Calculated properties

compound & space group & functional & remark & result & observed \\
\hline
RaTaO2N & P4/mmm & HSE06 & - & calculated smallest direct gap 1.49 eV; calculated E$_{g}$ (with SOC) 0.95 eV & - \\
Sc$_{2}$Ge$_{2}$O$_{7}$ & Fd$\bar{3}$m, no. 227 & HSE06 & - & calculated smallest direct gap 5.70 eV; calculated E$_{g}$ (with SOC) 5.60 eV & - \\
AlI$_{3}$Cl$_{6}$ & C2/c, no. 15 & HSE06 & - & calculated smallest direct gap 2.65 eV & - \\
GaCuGeTe$_{4}$ & I$\bar{4}$, no. 82 & HSE06 & - & calculated smallest direct gap 1.24 eV; calculated E$_{g}$ (with SOC) 0.53 eV & - \\
Ho$_{2}$WO$_{6}$ (holmium tungsten oxide) & P2/c, no. 13 & HSE06 & 4f levels left out & calculated smallest direct gap 4.84 eV & - \\
CaY$_{2}$S$_{4}$ (calcium yttrium sulfide) & Pnma, no. 62 & r2SCAN & - & calculated smallest direct gap 2.17 eV & - \\
Na$_{4}$OBr$_{2}$ & I4/mmm, no. 139 & HSE06 & - & calculated smallest direct gap 3.51 eV & - \\
Zn$_{2}$PO$_{5}$H & P$\bar{1}$, no. 2 & HSE06 & - & calculated smallest direct gap 5.50 eV & - \\
AgHg$_{2}$O$_{5}$N & Pnma, no. 62 & HSE06 & - & calculated smallest direct gap 2.01 eV & - \\
MgZn$_{2}$Te$_{3}$ (magnesium zinc telluride) & Cc, no. 9 & HSE06 & - & calculated smallest direct gap 2.59 eV & - \\
HgNa$_{2}$SiTe$_{4}$ & I$\bar{4}$2m, no. 121 & HSE06 & - & calculated smallest direct gap 0.87 eV; calculated E$_{g}$ (with SOC) 0.74 eV & - \\
Pr3Re2O9 & P-1 & HSE06 & 4f levels left out & calculated smallest direct gap 1.32 eV & - \\
Sr2InTaO6 & I4/m & HSE06 & - & calculated smallest direct gap 5.92 eV & Sr2InTaO6 (P21/c): band gap 3.84 eV (powder, diffuse reflectance) \\
RuSi$_{2}$ (ruthenium silicide) & Cmce, no. 64 & r2SCANh & - & calculated smallest direct gap 1.24 eV; density 6.31 g/cc; energy above the convex hull of competing phases -49 meV per atom & - \\
scheelite-type ZrGeO$_{4}$ & - & HSE06 & - & calculated smallest direct gap 5.93 eV; calculated E$_{g}$ (with SOC) 5.77 eV & - \\
SnHgCuAgTe$_{4}$ & I$\bar{4}$, no. 82 & HSE06 & - & calculated smallest direct gap 0.28 eV; calculated E$_{g}$ (with SOC) 0.00 eV & - \\